Calculated properties

Crystal; Symmetry; Case; Functional; Remark; Result; measured
orthorhombic PtNiSi2; Pmc21, no. 26; +2% uniaxial deformation along [010], cell otherwise fixed; r2SCAN+rVV10; doubtful: it includes the strain energy of another functional's geometry; strain energy Es 12.51 meV/atom; -
Sr2SiCO6; R32; +1% biaxial strain in the (0001) plane; DFT (PBE); -; wavenumber of the lowest-lying optical phonon at the Brillouin zone centre (negative if imaginary) 85.58 cm-1; -
trigonal ordered Mg0.5Cd0.5Se0.75Te0.25; P3m1, no. 156; (0001) biaxial strain, ε = +1.2%; SevenNet-0+D3(BJ) (machine-learned potential); -; wavenumber of the lowest-lying optical phonon at the Brillouin zone centre (negative if imaginary) 27.17 cm-1; -
tetragonal ferrous tantalate; P42/mnm, no. 136; ferromagnetic; r2SCAN meta-GGA; -; V/N 11.6 A^3/atom; FeTa2O6 (P42/mnm): volume 11.52 Å³/atom (diffraction)
β-disodium disulfide; P63/mmc, no. 194; (0001) biaxial strain, ε = +0.5%; DFT (PBEsol); doubtful; static dielectric constant 8.0; -
trigonal TiSi5C6; P3m1, no. 156; -; DFT (PBE); -; "wavenumber of the lowest-lying optical phonon at the Brillouin zone centre (negative if imaginary) 82.04 cm-1; average electronic part of the relative permittivity 8.998; orientationally averaged refractive index in the long-wavelength limit 3.000"; -
Bi2Se2Te; -; sheet, under an in-plane biaxial strain of +1.6%; HSE06@PBE; -; EA 4.65 eV; -
rock salt tin monocarbide; -; -; PET-MAD-S 1.6 (machine-learned potential); -; "longitudinal acoustic velocity (polycrystalline average) 6.116 km/s; S-wave velocity of the polycrystalline material 3.703 km/s; Debye temperature from elastic constants 513.6 K"; -
trigonal ordered MnSe0.5Te0.5; P3m1, no. 156; -; DFT (PBE); not the ground state; "theoretical density 4.522 g/cc; avg. NN distance rNN 2.611 Å; unit-cell edge length a 4.346 Å; lattice parameter c 7.103 Å; average Mn-site bond length (4 nearest neighbors) 2.666 Å"; -
tetragonal Fe2Pt3Mn3; P-4m2, no. 115; -; PET-OMat-S (machine-learned potential); "not the ground state; without LO-TO splitting"; highest Γ-point phonon frequency 227 cm-1; -
monoclinic zinc metavanadate; C2/m, no. 12; -; DFT (PBE); -; calculated electronic band gap 2.36 eV; ZnV2O6 (C2): optical gap 2.09 eV (from a Tauc plot for an indirect gap, at an unstated temperature, by diffuse reflectance, on a powder)
monoclinic InScO3; C2/m, no. 12; -; DFT-LDA; -; V/N 12.3 A^3/atom; -
tetragonal IrCoAl4; P4/mmm, no. 123; -; MACE-MPA-0 (machine-learned potential); -; V/N 15.9 A^3/atom; -
α-MoSi2; I4/mmm; -2.4% uniaxial strain along [001]; PET-MAD-S 1.6 (machine-learned potential); without LO-TO splitting; highest Γ-point phonon frequency 462 cm-1; unstrained MoSi2 (I4/mmm): highest zone-centre phonon 440 cm⁻¹ (Raman scattering)
CoF3; R-3c; -; DFT (PBE); -; formation energy -1.70 eV atom⁻¹; formation enthalpy -193.8 kcal/mol (298 K)
hexagonal HfReS2Se2; P-6m2, no. 187; (0001) biaxial strain, ε = +2.4%; DFT-LDA; -; density of states N(E) averaged over approximately EF ± 0.2 eV 0.385 states/eV per atom; -